DFT results

- Cs2Na3CoO4 (Ibam): DFT (r2SCAN) largest spin moment on one atom 2.880 μB
- FeScO3 (R32), on the lattice of FeGaO3: AM05 largest spin moment on one atom 3.484 μB; vs experiment: unstrained FeScO3 (R3c): ordered moment 3.71 μB (for Fe, 5 K, neutron powder diffraction)
- Cl4 Co1 Li2 (Cmmm), [100] axis strained by +1.6%, remaining dimensions unchanged: DFT (PBEsol) largest spin moment on one atom 2.476 μB, energy relative to the unstrained cell 0.430 meV/atom, uniaxial stress, positive in tension 0.630 GPa; vs experiment: unstrained Cl4 Co1 Li2 (Cmmm): ordered moment 2.1 μB (for Co, 1.5 K, zero-field neutron powder diffraction)
- MgEu4Pt (F-43m): PBE+U largest spin moment on one atom 6.840 μB
- Cd1 Mn1 S2 (P3m1), constrained to the CdMnSe$_2$ lattice: r2SCAN+rVV10 largest spin moment on one atom 4.507 μB
- Fe5 O8 Ti1 (R-3m): PBE+U largest spin moment on one atom 4.190 μB
- Mn1 O3 Zn1 (R32), ε$_{biax}$ = -3% in the (0001) plane: DFT (PBEsol) largest spin moment on one atom 2.207 μB, mean in-plane stress, positive in tension -10.95 GPa
- Fe1 Nb1 O2 Se2 (P2/m), FM spin arrangement: hybrid DFT (HSE06) largest spin moment on one atom 4.047 μB
- Ca1 Mn2 Sb2 (P-3m1), ε$_{biax}$ = -2.4% in the (0001) plane: BLYP largest spin moment on one atom 3.934 μB, energy relative to the unstrained cell 8.035 meV/atom, mean in-plane stress, positive in tension -1.912 GPa; vs experiment: unstrained Ca1 Mn2 Sb2 (trigonal CaAl2Si2-type, P-3m1): ordered moment 2.8 μB (for Mn, neutron diffraction)
- Cr2 Li6 O7 (P2$_1$/c): PBE+U largest spin moment on one atom 2.080 μB
- Sr3FeWO7 (I4mm), +5.4% shear strain between [001] and [110]: DFT (PBE) largest spin moment on one atom 3.307 μB, energy relative to the unstrained cell 6.450 meV/atom, shear stress 2.760 GPa
- CdMnTi2O6 (R3), +3.6% shear strain between [11-20] and [0001]: LDA+U largest spin moment on one atom 4.590 μB
- F3 Fe1 Rb1 (Pm-3m): DFT (r2SCAN) (remark: not the ground state) largest spin moment on one atom 3.666 μB; vs experiment: ordered moment 4.6 μB (for Fe)
- Cs3 Cu1 F5 (P4/mbm), +3% [110] uniaxial strain: PBEsol+U largest spin moment on one atom 0.000 μB
- Cl6 Gd1 K2 Li1 (Fm-3m): PBE+U largest spin moment on one atom 6.850 μB
- chromium(III) oxide (R-3c), ε$_{biax}$ = -1% in the (10-10) plane: DFT (PBEsol) largest spin moment on one atom 2.511 μB, energy relative to the unstrained cell 2.020 meV/atom, mean in-plane stress, positive in tension -3.208 GPa; vs experiment: unstrained Cr2O3 (R-3c): ordered moment 2.8 μB (for Cr, 4.2 K)
- Cr1 F6 Li2 (P4$_2$/mnm), -0.5% [001] uniaxial strain: vdW-DF-C09 largest spin moment on one atom 1.834 μB
- pyrophanite (manganese(II) titanate): PW91 largest spin moment on one atom 4.213 μB; vs experiment: ordered moment 4.529 μB (for Mn, 5 K, neutron powder diffraction)
- F5 Li5 Ni2 O2 (I4/mmm): DFT (r2SCAN) largest spin moment on one atom 1.610 μB
- Eu3 F2 In2 O5 (I4/mmm), constrained to the Ba$_3$In$_2$O$_5$F$_2$ lattice: HSE03 largest spin moment on one atom 6.930 μB
- Mn1 O4 Rh2 (Fd-3m): DFT (r2SCAN) largest spin moment on one atom 4.430 μB
- RbCrF4 (P4/mbm): PBE+U largest spin moment on one atom 2.900 μB
- manganese diselenide (Pa-3): HSE03 (remark: not the ground state) largest spin moment on one atom 1.151 μB; vs experiment: MnSe2 (cubic, Pa-3): ordered moment 5 μB (for Mn, 4.2 K)
- CrCl3, sheet: DFT-LDA largest spin moment on one atom 2.650 μB